First-principles data

CoNi3SiGe3 (Pm) by r2SCAN => unit-cell edge length a 5.231 Å, lattice constant b 3.371 Å, c lattice constant 5.820 Å, theoretical density 7.784 g/cm^3, average nearest-neighbor distance 2.303 Å, conventional unit cell angle β 90.20 degrees
ScMnWO6 (C2/c) by r2SCAN => net magnetization 0.45 μB/atom
Ta2Zr3CN4 (Amm2) by r2SCAN => calculated energy gap 0.00 eV
NaCrSe2 (R-3m), uniaxial [1-100] strain of -0.75% by PBEsol => largest on-site spin moment 2.789 μ_B, strain energy 0.367 meV atom⁻¹, uniaxial stress (tension positive) -0.676 GPa; vs measured: unstrained NaCrSe2 (R-3m): ordered moment = 2.3 μB (for Cr, neutron diffraction)
B2NP (P-6m2) by LDA => lowest zone-center optical phonon frequency (negative if imaginary) -218.9 cm⁻¹
rock-salt lutetium nitride, +0.8% biaxial strain parallel to (001) by PBEsol => V/N 13.1 Å3/atom; vs measured: unstrained LuN (Fm-3m): volume = 13.53 Å³/atom (diffraction)
Ru6Rh7Co (P3m1), -1% biaxial strain parallel to (0001) by MACE-MPA-0 (machine-learned potential) => V/N 13.6 Å3/atom
sodium lanthanum titanate (P4/mmm) by HSE06 => calculated energy gap 3.40 eV
Pb2TiNbO6 (P4/mmm), -4.5% uniaxial strain along [110], other dimensions held by PBEsol => DOS within ~0.2 eV of E_F 0.221 states/eV per atom, uniaxial stress (tension positive) -14.94 GPa
Eu3La2Ir3Al2 (I2_13) by PBE+U => ΔE_f -0.54 eV atom⁻¹
α-quartz silica (P3_121), -1.5% biaxial strain parallel to (0001) by PBE+D3(BJ) => V/N 12.3 Å3/atom; vs measured: unstrained SiO2 (P3221): volume = 12.55 Å³/atom (diffraction)
Ca4HfN4 (P-1), +2% biaxial strain in the (100) plane by PET-OMat-S (machine-learned potential) => V/N 17.5 Å3/atom